First-principles data

MgZnO2 [R-3m], +1.5% biaxial strain in the (0001) plane; PBE0@PBE; computed bandgap: 4.74 eV; vs measured: MgZnO2 (alloy, P63mc): band gap = 4.5 eV (film)
TiWTe8 (titanium tungsten telluride) [P422, #89], (001)-plane biaxial strain: -2.4%; DFT-PBEsol; computed bandgap: 0.00 eV
barium stannate [Pm-3m, #221], P = 8 GPa; r²SCAN0; computed bandgap: 4.42 eV; vs measured: BaSnO3 (cubic perovskite, Pm-3m) at ambient pressure: band gap = 3.17 eV (single crystal, 5 K, optical absorption)
ordered Ta0.5Nb0.5P [Imm2, #44], (010)-plane biaxial strain: -3%; HSEsol; computed bandgap: 0.00 eV
ordered PbZr0.5Ti0.5O3 [Amm2, #38]; DFT-PBEsol; computed bandgap: 2.21 eV
Si2GeO6 [C222, #21]; DFT (r2SCAN); computed bandgap: 5.32 eV
ordered In0.5Ga0.5P [Cm, #8]; PBE0@PBE; computed bandgap: 2.43 eV; vs measured: In0.5Ga0.5P (phase not stated): band gap = 1.83 eV (p-type layer in tandem cell)
niobium oxide arsenate [P4/nmm, #129], uniaxially strained by +2% along [110]; PBE0@PBE; computed bandgap: 5.89 eV
intermetallic Mn3Co3Ga2 [R-3m, #166], (0001)-plane biaxial strain: +1.2%; DFT-PBE (remark: doubtful); computed bandgap: 0.00 eV
2H delafossite cuprous aluminate; r²SCANh; computed bandgap: 3.17 eV
Pd5PtGe2Si [Pm, #6]; DFT-PBE; computed bandgap: 0.00 eV
Ti3SiO4 [Imm2]; DFT-PBEsol; computed bandgap: 0.00 eV
ordered Zr1.5Ti1.5InC [P4mm, #99]; DFT-PBEsol; computed bandgap: 0.00 eV
Ba2ZrSnO6 (barium zirconium tin oxide) [Fm-3m, #225], +2.4% [001]/[110] shear strain; HSE06@PBE; computed bandgap: 5.98 eV; vs measured: unstrained BaZr0.5Sn0.5O3 (alloy, Pm-3m): band gap = 4.2 eV (UV-vis diffuse reflectance at room temperature)
WZ indium phosphide, uniaxially strained by -1.6% along [1-100]; HSE06@PBE; computed bandgap: 1.37 eV; vs measured: InP (wurtzite, P63mc): band gap = 1.49 eV (nanostructure, 10 K, transient Rayleigh scattering)
LiNa2ClBr2 [P3m1, #156], (0001)-plane biaxial strain: -3%; GW (G0W0 from LDA); computed bandgap: 6.53 eV
MgRhGe3 [I4mm], on the lattice of LaRhGe3; DFT-PBE; computed bandgap: 0.00 eV
HfGeTe4 [Cmc21]; PBE+D3(BJ); computed bandgap: 0.16 eV; vs measured: band gap = 0.6 eV (UV-vis-NIR absorption)
Y2HfTiO7 (yttrium hafnium titanium oxide) [Cm, #8], P = 10 GPa; r²SCAN0; computed bandgap: 5.69 eV
ordered ZnGe0.25Si0.75N2 [P-4, #81], (110)-plane biaxial strain: +0.8%; DFT (LDA); computed bandgap: 3.07 eV
Sc4Ti3O12 (scandium titanium oxide) [R-3, #148]; PW91; computed bandgap: 2.64 eV
manganese phosphorus triselenide [R-3, #148], +4.5% [11-20]/[1-100] shear strain; rev-vdW-DF2; computed bandgap: 0.65 eV; vs measured: unstrained MnPSe3 (R-3): optical gap = 2.5 eV
ReMoS2Se2, 2D slab, uniaxially strained in-plane by +1.5%, normal to a shortest lattice vector; DFT-PBEsol; computed bandgap: 0.00 eV
Mo2STe3 [P-3m1], -2.25% biaxial strain in the (0001) plane, other dimensions held; rev-vdW-DF2; computed bandgap: 0.00 eV
4H-silicon carbide [P6_3mc, #186]; WC; computed bandgap: 2.15 eV; vs measured: band gap = 3.3 eV (4H)
hafnium silicate [Cmmm, #65], uniaxially strained by -0.75% along [001]; HSE06@PBE; computed bandgap: 3.68 eV; vs measured: unstrained HfSiO4 (amorphous): band gap = 6.0 eV
intermetallic Mn3Co [Cmmm, #65]; DFT (LDA); computed bandgap: 0.00 eV
sarcopside-type Ni3P2O8 [P21/c]; DFT (r2SCAN); computed bandgap: 2.39 eV; vs measured: band gap = 4.74 eV (powder, diffuse reflectance)
ordered W0.5Mo0.5S2 [P-6m2, #187], (0001)-plane biaxial strain: -1%; rev-vdW-DF2; computed bandgap: 0.93 eV; vs measured: unstrained W0.5Mo0.5S2 (alloy, P63/mmc): band gap = 1.4 eV (photoluminescence at ambient conditions)
Co3PtGe2Si2 [Pm, #6], uniaxially strained by -2% along [001]; TPSS; computed bandgap: 0.00 eV
InAl3C3 (indium aluminum carbide) [P-6m2, #187], uniaxially strained by +0.5% along [0001]; PW91; computed bandgap: 0.00 eV
Y3BiO4Se2 [Amm2], -0.5% biaxial strain in the (010) plane; DFT-PBEsol (remark: doubtful: the k-points may have missed a band edge, or a crossing of bands); computed bandgap: 1.73 eV